formula	symmetry	case	functional	result	lab value
TaSi	Cmcm	(112) surface	r²SCAN	work function φ 4.58 eV	-
C15 HfCo2	Fd-3m	-	r²SCAN	ρ$_{calc}$ 12.08 g/cm3; signed distance to the hull of all other phases (positive above) 24 meV/atom; cohesive energy per atom 5.56 eV/atom; density of states at the Fermi level 0.43 per eV per atom	-
Mg2Zr5O12	P1	neutral O vacancy	r²SCAN	change in net magnetic moment per vacancy 0.00 μB	-
Ge$_3$Pt$_9$Tb$_2$	C2/c	(0 1 0) slab	r²SCAN	γ$_{surf}$ 1.49 J m-2	-
CNTh$_2$	R-3m	-	GGA-PBEsol	mean atomic volume 17.9 Å³/atom	-
B2 magnesium oxide	-	-	r²SCAN	ε$_{elec}$ from r2SCAN 3.40	MgO (phase not stated): electronic permittivity 2.95 (optical frequencies)
CoGeV	Pnma	(2 1 0) slab	r²SCAN	work function φ 4.78 eV	-
TiGe	Pnma	dilute Pb solute	r²SCAN	solution energy of Pb 2.22 eV; enthalpy of solution of Pb at saturation 2.22 eV; lattice volume change per dissolved lead atom 11.9 Å3	-
Pd$_2$Si$_4$Th$_3$	C2/m	(4 0 -1) slab	r²SCAN	work function φ 3.62 eV	-
MgSnP2	I-42d	-	the study of doping limits (r2SCAN, against HSE06's band edges)	depth of the n-type pinning level below the bottom of the conduction band 0.18 eV; p-type Fermi level limit above E$_v$ 0.65 eV	-
CuScS2	P3m1	-	HSE	calculated lowest direct bandgap 2.68 eV	smallest direct gap 2.3 eV (optical absorption)
C$_2$MgNa$_2$O$_6$	R-3	-	HSE	calculated lowest direct bandgap 6.73 eV	-
Mg$_9$Pt$_2$Sr	I4$_1$/amd	-	GGA-PBEsol	ΔH$_f$ -0.36 eV/atom	-
RhScSi$_2$	Pnma	(2 1 1) slab	r²SCAN	γ$_{surf}$ 1.63 J m-2	-
BaInNbO$_6$Sr	F-43m	-	r²SCAN	calculated lowest direct bandgap 4.16 eV	-
Al$_2$CaP$_2$	P6$_3$/mmc	(10-11) slab	r²SCAN	γ$_{surf}$ 1.03 J m-2	-
L12 Rh$_3$Ta	Pm-3m	(1 0 0) slab, slab: large	r²SCAN	H$_2$O adsorption energy (r2SCAN) -0.91 eV; NH$_3$ adsorption energy (r2SCAN) -1.26 eV; adsorption energy of H$_2$O relative to that of NH$_3$ at the r²SCAN level 0.349 eV	-
Ga$_2$SeSi	I-42d	-	r2SCAN+rVV10	ρ$_{calc}$ 4.47 g/cm3; signed distance to the hull of all other phases (positive above) 42 meV/atom; cohesive energy per atom 3.69 eV/atom	-
CuNa$_3$Se$_2$	R-3c	-	r2SCAN+rVV10	G-modulus 13 GPa; tensile modulus 34 GPa	-
Pd$_2$ScSn$_2$	Pmmn	(1 1 3) slab	r²SCAN	γ$_{surf}$ 1.06 J m-2	-
GaGeHSr	P3m1	-	r2SCAN+rVV10	ΔH$_f$ -0.61 eV/atom	-
delta′-Ti2N	I41/amd	neutral N vacancy	r²SCAN	change in net magnetic moment per vacancy 0.00 μB	-
GeO$_5$Sr$_3$	I4cm	-	G0W0 with the Bethe-Salpeter equation (from r2SCAN)	calculated optical band gap (G0W0-BSE) 5.02 eV; lowest direct exciton energy (G0W0+BSE) 5.03 eV; calculated binding energy of the exciton associated with the optical gap 0.37 eV	-
ZrNiAl-type LaPtSn	-	(11-21) slab	r2SCAN+rVV10	γ$_{surf}$ 1.17 J m-2	-
CdGeN2	Pna21	-	r²SCAN	calculated energy band gap 1.45 eV	-
Hf$_3$N$_4$Sc$_2$	P-3m1	-	r²SCAN	ρ$_{calc}$ 9.67 g/cm3; cohesive energy per atom 6.91 eV/atom; density of states at the Fermi level 0.315 per eV per atom	-
4H-silicon carbide	P6$_3$mc	Al$_\text{Si}$	r2SCAN, against HSE06's band edges	ionisation energy of the defect's deepest level with respect to the closer band edge 0.24 eV; aluminum acceptor ionization energy 0.24 eV	-
AlS	R-3m	-	r2SCAN+rVV10	G-modulus 21 GPa; tensile modulus 53 GPa	-
C$_5$Hf$_6$O	C2/m	(1 1 1) slab, sites: 1	RPA, on RPBE's structures	fluorine adsorption energy in the random phase approximation -2.69 eV	-
orthorhombic CaGe$_2$O$_5$	-	start: r²SCAN	G0W0 from r2SCAN	G0W0-corrected r2SCAN minimum direct band gap 5.86 eV; minimum direct gap minus fundamental gap from G0W0 on top of r2SCAN 0.00 eV	-
GeIn$_2$Te	I-42d	-	GGA-PBEsol	ρ$_{calc}$ 5.53 g/cm3; signed distance to the hull of all other phases (positive above) 44 meV/atom; density of states at the Fermi level 0.00 per eV per atom	-
bixbyite lanthanum oxide	-	Ti$_\text{La}$	the study of a defect in HSE06 (with r2SCAN's lattice and size correction)	HSE06 donor charge transition level below the conduction band minimum 0.85 eV; HSE06 defect acceptor level above the VBM 4.25 eV; HSE06 ionization energy of the deepest defect level, measured from the nearer band edge 0.85 eV	-